Computed values

* fluorite CdF₂ (space group Fm3̄m, No. 225), under biaxial strain of +2.4% in the (001) plane: r2SCAN effective mass of electrons 0.40 m0 [experimental value: unstrained CdF2 (Fm-3m): electron mass = 0.4 m_e]
* L12 PdCu₃ (space group Pm3̄m, No. 221), under biaxial strain of -0.8% in the (001) plane: MEAM (force field) E_strain 0.672 meV atom⁻¹, mean biaxial stress (tension positive) -1.136 GPa
* wurtzite ZnTe (space group P63mc): HSE06@PBE computed energy gap 2.23 eV [experimental value: ZnTe (P63mc): band gap = 2.3 eV (nanostructure, micro-photoluminescence of single nanowires at room temperature)]
* sphalerite (ZnS), under biaxial strain of -3% in the (001) plane: HSE06 computed energy gap 3.51 eV [experimental value: unstrained ZnS (cubic, F-43m): band gap = 3.8 eV (single crystal)]
* trigonal TiSiC₂ (space group P3m1, No. 156): PBEsol hole conductivity effective mass (directional harmonic mean) 0.324 m0, GH 77.68 GPa, E_VRH 203.7 GPa, elastic constant C11 347.6 GPa, elastic constant C12 133.4 GPa
* B2 TiRu (space group Pm3̄m, No. 221): PBEsol lattice parameter a 3.046 Å, mass per unit volume 8.749 g/cm3, mean nearest-neighbor separation 2.638 Å [experimental value: a = 3.067 Å (B2)]
* tetragonal ordered In₀.₂₅Al₀.₇₅P (space group P4̄m2, No. 115): GW (G0W0@PBEsol) computed energy gap 2.17 eV
* cristobalite-like GeSe₂ (space group I4̄2d, No. 122): PBEsol cell volume per atom 26.9 Å3/atom
* c-BN, at p = 16 GPa: PBEsol lattice thermal conductivity (κxx + κyy + κzz)/3 at 300 K 1095 W/mK, orientation-averaged phonon thermal conductivity at 300 K for isotopically pure material 2224 W/mK [experimental value: BN (cubic, F-43m) at ambient pressure: thermal conductivity = 6 W/(cm K) (300 K)]
* orthorhombic FeS₂, +1.5% uniaxial strain parallel to [001]: PBEsol lattice parameter a 4.346 Å, b-axis length 5.332 Å, c 3.397 Å, mass per unit volume 5.062 g/cm3, mean nearest-neighbor separation 2.194 Å, minimum distance from Fe to its nearest neighbors 2.194 Å [experimental value: FeS2 (Pnnm): a = 4.445, b = 5.425, c = 3.386 Å (diffraction, on the paper's own axes); unstrained FeS2 (orthorhombic, Pnnm): density = 4.87 g/cm³]
* cubic BaRh₂ (space group Fd3̄m, No. 227): r²SCAN+SOC cell volume per atom 20.2 Å3/atom
* rhombohedral ordered Mg₀.₅Zn₀.₅Se (space group R3̄m, No. 166): PBEsol on HSE06 bands + SOC directionally averaged electron mobility at 300 K 173.3 cm²/(V s), basal-plane electron mobility at 300 K 174.1 cm²/(V s), electron mobility (∥ c, 300 K) 171.9 cm²/(V s), average in-plane electron mobility at 300 K (strain plane) 174.1 cm²/(V s), μn (300 K, normal to strain plane) 171.9 cm²/(V s), hole mobility at 300 K averaged over x, y and z 13.34 cm²/(V s)
* rhombohedral NaYS₂ (space group R3̄m, No. 166): PBEsol computed energy gap 2.14 eV [experimental value: NaYS2 (R-3m): band gap = 4.01 eV (doped, band edge in photoluminescence excitation)]
* α-AlH₃, under biaxial strain of +1% in the (101̄0) plane: PBE0 computed energy gap 4.26 eV [experimental value: unstrained AlH3 (R-3c): optical gap = 3.72 eV (powder, UV-vis diffuse reflectance absorption edge)]
* hexagonal ZrTaN₂ (space group P6̄m2, No. 187): PBEsol (remark: without LO-TO splitting) highest-frequency Γ mode without LO–TO splitting 663 cm-1
* B19 MoIr (space group Pmma): PBEsol dimensionless electron–phonon coupling λel-ph 0.467, electron mean free path at 300 K 7.811 nm
* tetragonal ordered Mg₀.₅Zn₀.₅Te (space group P4̄m2, No. 115): PET-OMAD-S (machine-learned potential) cell volume per atom 30.6 Å3/atom
* trigonal YScGaN₃ (space group P3m1, No. 156), under biaxial strain of -1.5% in the (0001) plane: mBJ effective mass of electrons 0.44 m0
* tetragonal AlGa₂P₂As (space group I4̄m2, No. 119): PBEsol (remark: doubtful) effective mass of electrons 0.35 m0
* trigonal TiNbCN (space group P3m1, No. 156): PBEsol (remark: without LO-TO splitting) highest-frequency Γ mode without LO–TO splitting 685 cm-1
* beta-LiAl, +1% uniaxial strain parallel to [110]: LDA cell volume per atom 15.4 Å3/atom
* tetragonal TiTaAl₂ (space group P4/mmm, No. 123): MACE-MPA-0 (machine-learned potential) (remark: without LO-TO splitting) highest-frequency Γ mode without LO–TO splitting 284 cm-1
* trigonal ZrTaCN (space group P3m1, No. 156): revPBE E_f -1.00 eV/atom
* ScCdGe (space group P63mc): SevenNet-l3i5 (machine-learned potential) GH 19.03 GPa, E_VRH 52.34 GPa, elastic constant C11 102.9 GPa, elastic constant C12 81.29 GPa, elastic constant C13 48.32 GPa, elastic constant C33 84.81 GPa
* B1 PbTe: LDA (remark: without LO-TO splitting) highest-frequency Γ mode without LO–TO splitting 48 cm-1 [experimental value: highest zone-centre phonon = 31.46 cm⁻¹ (rocksalt, 296 K, inelastic neutron scattering)]
* cubic KVF₃ (space group Pm3̄m, No. 221), same cell size and shape as KMgF₃: PBEsol mean nearest-neighbor separation 2.161 Å, average V-site bond length (6 nearest neighbors) 1.996 Å
* tetragonal NbRuCo₂ (space group P4/mmm, No. 123): r2SCAN in-plane ρ0 × λ (⊥ c) 7.595 10⁻¹⁶ Ω m², ρλ product along [001] 6.724 10⁻¹⁶ Ω m²
* AgCuAl2 (space group P4/mmm): EAM (force field) (remark: doubtful: it relaxed to a cell whose proportions differ from the given one's by over 8%) elastic constant C44 51.38 GPa, polycrystalline Poisson's ratio ν (Hill average) 0.351, polycrystalline P-wave velocity 5.414 km s⁻¹, transverse elastic wave velocity in the polycrystal 2.592 km s⁻¹, Debye temperature (elastic) 346.6 K
* B19 WIr (space group Pmma, No. 51), under biaxial strain of +0.75% in the (001) plane: PBEsol computed energy gap 0.00 eV
* cristobalite-type BAsO4 (space group I-4), +1.5% biaxial strain in the (001) plane: PBE+D3(BJ) computed minimum direct band gap 4.745 eV
* cubic AuIn₂ (space group Fm3̄m, No. 225), under biaxial strain of -2% in the (001) plane: r2SCAN cell volume per atom 23.3 Å3/atom [experimental value: unstrained AuIn2 (Fm-3m): volume = 22.91 Å³/atom (diffraction)]
* TiWPtCu (space group P4mm): PBE computed energy gap 0.00 eV